Calculated properties

| Compound | Symmetry | Case | Functional | Remark | Result | expt. |
|---|---|---|---|---|---|---|
| indium scandium oxide (InScO₃) | P3m1 | - | LAK | - | effective mass of electrons 0.37 mₑ | - |
| BrCl₂Na₃ | P6̄m2 | - | MS2 | - | formation energy from the elements -1.83 eV/atom | - |
| BrClFe | P4/nmm | - | DFT (PBE) | - | atomic volume 22.3 Å^3/atom | - |
| lanthanum titanium cobalt oxide (La₂TiCoO₆) | Fm3̄m | 4 GPa | r2SCAN meta-GGA | - | atomic volume 11.7 Å^3/atom | - |
| vanadium tantalum oxide (VTaO₄) | Cmmm | +2.4% strain along the [001] axis, no transverse cell relaxation | PET-OMat-S (machine-learned potential) | - | strain energy 8.823 meV per atom; longitudinal stress in uniaxial tension (+) or compression (−) 9.881 GPa | - |
| Ge₄SSe₂Te | Pm | uniaxial [010] strain of -1.5% | DFT-LDA | - | effective mass of electrons 0.25 mₑ | - |
| Rh-Co compound RhCo₃ | Cmmm | - | DFT (PBE) | - | atomic volume 11.9 Å^3/atom | - |
| Mn-Sn compound Mn₃Sn | I4/mmm | +2.4% biaxial strain parallel to (001) | DFT (PBEsol) | - | density of states within about 0.2 eV of the Fermi energy 0.632 states/eV per atom; mean Fermi speed 2.606 10⁵ m/s; spin polarization around the Fermi energy -63.35 %; highest spin magnetic moment among all atomic sites 3.158 μB; strain energy 9.913 meV per atom; avg. in-plane stress (+ = tension) 4.765 GPa | unstrained Mn3Sn (P63/mmc): ordered moment 2.54 μB (single crystal, for Mn, single-crystal neutron diffraction at 300 K) |
| silver perrhenate | I4₁/a | - | LAK | doubtful | harmonic average of the effective mass of holes over crystal directions 2.123 mₑ | - |
| AlCGaO | P3m1 | uniaxial [0001] strain of +1.2% | DFT (PBEsol) | - | average transverse strain -0.254 % | - |
| CaH₂InN | P6̄m2 | - | rev-vdW-DF2 | - | atomic volume 20.2 Å^3/atom | - |
| cadmium mercury chloride (CdHg₃Cl₈) | P4̄2m | - | PET-OMat-S+D3(BJ) (machine-learned potential) | without LO-TO splitting | highest optical phonon frequency at Γ 268 cm⁻¹ | - |